DFT results

DFT-PBEsol run on NiFe2 (Fm-3m) finished: lowest zone-center optical phonon frequency (negative if imaginary) = 197.0 cm⁻¹
DFT-r2SCAN run on HfZr2N3 (C2/m), uniaxially strained by -3% along [001] finished: a = 14.10 Å, unit-cell parameter b = 3.264 Å, c-axis length = 6.269 Å, calculated density = 9.514 g cm⁻³, average nearest-neighbor distance ⟨d_NN⟩ = 2.246 Å, shortest Zr nearest-neighbour distance = 2.251 Å
DFT-r2SCAN run on SnSi2 (I4/mmm) finished: electronic density of states near the Fermi level (within about 0.2 eV) = 0.453 states/eV per atom, ⟨v_F⟩ = 12.62 10⁵ m/s, energy per atom referenced to the P-3m1 structure = 362.2 meV/atom
PBE+U run on SrAl2ZrO6 (P4/mmm) finished: reciprocal of the direction-averaged inverse hole effective mass = 0.779 mₑ
DFT-PBEsol run on calcium hydride chloride, two-dimensional (2D) nanosheet finished: ionization potential (IP) = 6.37 eV
DFT-PBEsol run on chromium gallium carbide MAX phase, +3% strain along [1-100], no Poisson relaxation (remark: doubtful) finished: energy relative to the unstrained structure = 9.410 meV/atom
PET-OMat-S (machine-learned potential) run on GeSi3 (R3m), +2% biaxial strain in the (0001) plane, other dimensions held finished: energy relative to the unstrained structure = 10.25 meV/atom, average in-plane normal stress (+ tensile, − compressive) = 3.736 GPa
DFT-PBE run on CsLi6BiO6 (R-3m) finished: reciprocal of the direction-averaged inverse hole effective mass = 1.722 mₑ, isotropic shear modulus μ (Hill approximation) = 51.14 GPa, isotropic Young's modulus in the Voigt–Reuss–Hill (VRH) scheme = 126.0 GPa, elastic constant C11 = 149.6 GPa, elastic constant C12 = 54.07 GPa
DFT-PBEsol run on FeMnGe (P63/mmc) finished: total magnetic moment per atom = 1.49 μ_B/atom
DFT-PBE run on Zr2WSnSe8, two-dimensional (2D) nanosheet finished: calculated E_g = 0.00 eV
DFT-PBEsol run on rock-salt LaS (Fm-3m) finished: volume = 24.5 A^3/atom; vs measured: volume 24.24 Å³/atom (diffraction)
DFT-HSE06 run on diantimony tritelluride, two-dimensional (2D) nanosheet, biaxial strain ε_∥ = -3% finished: ionization potential (IP) = 4.65 eV
DFT-PBE run on MgPbGe2N4 (Cm) finished: volume = 14.4 A^3/atom
GW (G₀W₀@LDA) run on cubic strontium titanium trioxide, ε_biax = +1.5% in the (001) plane finished: calculated E_g = 3.26 eV; vs measured: unstrained SrTiO3 (Pm-3m): band gap 3.2 eV (298 K)
PET-MAD-S 1.6 (machine-learned potential) run on AgInTe2 (R3m), +0.8% biaxial strain in the (11-20) plane finished: energy relative to the unstrained structure = 0.730 meV/atom, average in-plane normal stress (+ tensile, − compressive) = 0.405 GPa
PBE+U run on Fe7PbO12 (C2/m) finished: E_f = -1.51 eV atom⁻¹